Volume: theory against experiment

### DyAgGe (P-62m)
| source | value | notes |
|---|---|---|
| r²SCAN | 20.47 Å³/atom | calculated |
| experiment | 20.39 Å³/atom | diffraction |

### NaTaCl6 (P21/c)
| source | value | notes |
|---|---|---|
| r²SCAN+rVV10 | 25.17 Å³/atom | calculated |
| experiment | 26.33 Å³/atom | diffraction |

### K2Sr3Mn2(P2O7)3 (P21)
| source | value | notes |
|---|---|---|
| r²SCAN+U | 14.15 Å³/atom | calculated |
| experiment | 14.26 Å³/atom | 293 K, diffraction |

### Ba2Nb5O9 (P4/mmm)
| source | value | notes |
|---|---|---|
| GGA-PBEsol | 13.11 Å³/atom | calculated |
| HSE | 13.2 Å³/atom | calculated |
| GGA-PBE | 13.57 Å³/atom | calculated |
| experiment | 13.29 Å³/atom | diffraction |
| experiment | 13.29 Å³/atom | diffraction |

### Sc7Cl10 (C2/m)
| source | value | notes |
|---|---|---|
| r²SCAN | 24.44 Å³/atom | calculated |
| SevenNet-l3i5 (machine-learned potential) | 26.32 Å³/atom | calculated |
| GGA-PBEsol | 23.58 Å³/atom | calculated |
| experiment | 23.71 Å³/atom | diffraction |

### C4H8ErNO8 (P21)
| source | value | notes |
|---|---|---|
| r²SCAN+rVV10 | 9.31 Å³/atom | calculated |
| experiment | 9.72 Å³/atom | 290 K, diffraction |

### Ca2B8O13(OH)2 (P-1)
| source | value | notes |
|---|---|---|
| r²SCAN | 9.75 Å³/atom | calculated |
| experiment | 9.79 Å³/atom | diffraction |

### Ba2CdS3 (Pnma)
| source | value | notes |
|---|---|---|
| rev-vdW-DF2 | 28.74 Å³/atom | calculated |
| HSE | 28.53 Å³/atom | calculated |
| r²SCAN | 28.42 Å³/atom | calculated |
| experiment | 27.77 Å³/atom | diffraction |

### K2PdCl4 (P4/mmm)
| source | value | notes |
|---|---|---|
| GGA-PBEsol | 28.53 Å³/atom | calculated |
| SCAN | 28.69 Å³/atom | calculated |
| GGA-PBE | 30.96 Å³/atom | calculated |
| experiment | 28.77 Å³/atom | diffraction |

### KMnSb (P4/nmm)
| source | value | notes |
|---|---|---|
| GGA-PBEsol | 27.59 Å³/atom | calculated |
| PET-OMat-S (machine-learned potential) | 30.9 Å³/atom | calculated |
| GGA-PBE | 29.28 Å³/atom | calculated |
| experiment | 29.00 Å³/atom | diffraction |

### cubic N2O4 (Im-3)
| source | value | notes |
|---|---|---|
| r²SCAN+D3(BJ) | 12.24 Å³/atom | calculated |
| PET-OMat-S+D3(BJ) (machine-learned potential) | 13.93 Å³/atom | calculated |
| LDA | 11.23 Å³/atom | calculated |
| experiment | 12.94 Å³/atom | 100 K, diffraction |

### Li7SbO6 (R3)
| source | value | notes |
|---|---|---|
| GGA-PBEsol | 9.26 Å³/atom | calculated |
| GGA-PBE | 9.52 Å³/atom | calculated |
| r²SCAN | 9.17 Å³/atom | calculated |
| experiment | 9.05 Å³/atom | diffraction |